CuSb$_2$ (Pa$\bar{3}$, No. 205) by r2SCAN -> net magnetization 0.00 μB/atom
TaSiO$_4$ (I4$_1$/amd, No. 141) by r2SCAN -> calculated VBM–CBM gap 0.91 eV
MgMo$_3$S$_4$ (P$\bar{1}$, No. 2) by r2SCAN -> calculated density 5.16 g cm⁻³, energy relative to competing phases -16 meV per atom, cohesive energy (E$_{coh}$) 4.79 eV atom⁻¹
Rb$_5$Tl$_2$In$_2$I$_9$ (Immm, No. 71) by r2SCAN -> calculated minimum direct band gap 2.84 eV
U$_4$MoSi$_3$ (I4/mcm, No. 140) by r2SCAN -> net magnetization 0.00 μB/atom
Mg4Ni2PtO8 (I4/mmm) by a study of an altermagnet's splitting in HSE06 (with r2SCAN+U's k-mesh correction) -> mean altermagnetic spin-splitting energy calculated with the HSE06 hybrid functional 0.073 eV
lanthanum trifluoride (Pm$\bar{3}$m, No. 221) by PBE -> calculated minimum direct band gap 6.85 eV; vs lab value: LaF3 (P-3c1): band gap = 11.2 eV (at an unstated temperature)
AlMoO$_4$(IO$_3$) (P3, No. 143) by r2SCAN+D4 -> net magnetization 0.00 μB/atom
Y$_2$MnCrO$_7$ (Imma, No. 74) by HSE06 -> maximum local moment m$_{max}$ 2.70 μ_B, magnetization 0.48 T, energy of the lowest non-ferromagnetic order relative to the ferromagnetic state 7 meV per magnetic atom
PbPtF6 (R-3m) by HSE06 -> volume per atom 14.0 Å³ per atom
Co(OH)2 (P-3m1) by HSE06 -> calculated minimum direct band gap 3.79 eV, calculated density 3.71 g cm⁻³; vs lab value: density = 3.81 g/cm³ (β, C6 type)
NiBi2 (Fm-3m) by r2SCAN+rVV10 -> calculated density 11.10 g cm⁻³, energy relative to competing phases 89 meV per atom, cohesive energy (E$_{coh}$) 3.25 eV atom⁻¹, electronic density of states at the Fermi level N(E$_F$) 0.38 per eV per atom